DFT results

rock-salt zirconium mononitride (Fm-3m); GGA-PBEsol; formation enthalpy: -1.98 eV atom⁻¹; vs lab value: formation enthalpy -367.8 kJ/mol (powder, combustion calorimetry)
ZrSiC2 (R3m); GGA-PBEsol; mean atomic volume: 13.1 Å³/atom
NbWO4 (Cmmm), biaxially strained by +2.4% in the (001) plane, cell otherwise fixed; GGA-PBE; density of electronic states g(E) within roughly 0.2 eV on either side of the Fermi level: 0.516 states/eV per atom; E_strained − E_unstrained: 24.18 meV/atom; average of the two in-plane principal stresses (tension taken as positive): 13.48 GPa
ScGa3Al4N8 (Pm); PET-MAD-S 1.6 (machine-learned potential); bulk modulus: 190 GPa
Ti2VTa2C5 (R-3m), under biaxial strain of -0.75% in the (0001) plane; GGA-PBEsol; E_strained − E_unstrained: 2.241 meV/atom; average of the two in-plane principal stresses (tension taken as positive): -4.827 GPa
LuNbS4 (I-4m2), under 3 GPa pressure; RPBE; density of electronic states g(E) within roughly 0.2 eV on either side of the Fermi level: 0.153 states/eV per atom
perovskite-type rubidium niobate (Amm2), -2.4% strain applied along the [001] axis; PBE0; calculated energy band gap: 4.06 eV
NaMoO3 (R-3c), relaxed from R3c; GGA-PBEsol; density of electronic states g(E) within roughly 0.2 eV on either side of the Fermi level: 0.216 states/eV per atom
hexagonal diamond silicon (P6_3/mmc), +1.6% strain applied along the [0001] axis; GGA-PBEsol; directionally averaged hole effective mass (harmonic mean): 0.261 m₀; E_strained − E_unstrained: 3.113 meV/atom; stress along the uniaxial loading direction (positive for tension): 3.109 GPa; vs lab value: unstrained Si (Fd-3m): hole mass 0.56 m_e (averaged mass)
iron(II) chloride (Fm-3m); r²SCAN+rVV10 (remark: not the ground state); mean carrier speed at the Fermi energy: 0.398 10⁵ m/s; spin polarization ratio near the Fermi energy: -100 %; max. atomic spin moment ms: 3.632 Bohr magnetons; vs lab value: FeCl2 (R-3m): ordered moment 4.5 μB (for Fe, neutron diffraction)
CsYO2 (P6_3/mmc), under 3 GPa pressure; GGA-PBEsol; mean atomic volume: 17.3 Å³/atom
LaBiFe2O6 (P4/mmm); WC; total magnetic moment per atom: 0.56 μB per atom
In4Se3S, 2D form, under an in-plane biaxial strain of +0.8%; PW91 (remark: doubtful); electron affinity χ: 4.58 eV
HfSi2C3 (P3m1); GGA-PBEsol; calculated energy band gap: 0.00 eV
Al2CO (P-6m2); AM05; mean atomic volume: 10.5 Å³/atom
Sn5Ge3O8 (P4mm), P4mm order with 50% unlike pairs; vdW-DF-cx; directionally averaged hole effective mass (harmonic mean): 2.575 m₀
MnFe2Pt3Ni6 (Pmm2), +4.5% shear strain between [001] and [100]; r2SCAN meta-GGA; total magnetic moment per atom: 1.32 μB per atom
Sn6Si5C (P3m1); PET-MAD-S 1.6 (machine-learned potential); lowest optical phonon frequency at Γ (imaginary shown as negative): 12.99 cm-1
Ba2TiVO6 (P4/mmm); HSE06 hybrid DFT; max. atomic spin moment ms: 0.955 Bohr magnetons
Sr3CoO4F (I4/mcm); r2SCAN meta-GGA; total magnetic moment per atom: 0.00 μB per atom
Nb2MnSi6 (C222), under biaxial strain of +3% in the (001) plane; DFT-LDA; density of electronic states g(E) within roughly 0.2 eV on either side of the Fermi level: 0.331 states/eV per atom; spin polarization ratio near the Fermi energy: -18.69 %; max. atomic spin moment ms: 0.874 Bohr magnetons
FeB-type titanium monosilicide, -2.4% strain applied along the [100] axis; PET-OMat-S (machine-learned potential); mean atomic volume: 14.8 Å³/atom
B2 SrCd; r2SCAN meta-GGA; mean atomic volume: 33.1 Å³/atom; vs lab value: volume 32.07 Å³/atom (diffraction)
PdNi7 (Pmmm); MEAM (force field) (remark: without LO-TO splitting); ω_max(Γ): 307 cm-1
copper(II) oxide (P4_2/mmc), biaxially strained by +1.5% in the (001) plane, cell otherwise fixed; PET-OMAD-S (machine-learned potential); E_strained − E_unstrained: 3.963 meV/atom; average of the two in-plane principal stresses (tension taken as positive): 3.826 GPa
Cd3HgTe4 (P-43m), +2% biaxial strain in the (001) plane; revTPSS; calculated energy band gap: 0.48 eV; vs lab value: Cd0.75Hg0.25Te (alloy, F-43m): optical gap 1.03 eV (film, electrodeposited, annealed at 300 C, optical absorption)
Ba2HfTiO6 (Fm-3m); GGA-PBE; density ρ: 7.143 g/cm^3; average distance from each atom to its closest neighbor: 2.194 angstrom; lattice parameter a: 8.219 angstrom; average distance from the Hf site to its 6 nearest neighbors: 2.107 angstrom
ScAlN2 (P3m1); MACE-MPA-0 (machine-learned potential); formation enthalpy: -1.50 eV atom⁻¹
Ti2HfCN2 (P-3m1); BLYP; formation enthalpy: -1.46 eV atom⁻¹
NaNiO2 (Cmcm), no spin; DFT-LDA (remark: doubtful: it includes the strain energy of another functional's geometry); total energy relative to the FM-initialised calculation: 118.4 meV per Ni atom
CaGa2P2 (P63/mmc); PET-OMAD-S (machine-learned potential); formation enthalpy: -0.69 eV atom⁻¹
ScGa2AlN4 (P-42m), biaxially strained by +1% in the (001) plane, cell otherwise fixed; GGA-PBEsol; average distance from each atom to its closest neighbor: 1.955 angstrom; d_min(N–first shell): 1.922 angstrom; longest center-to-vertex distance in the N coordination polyhedron: 2.067 angstrom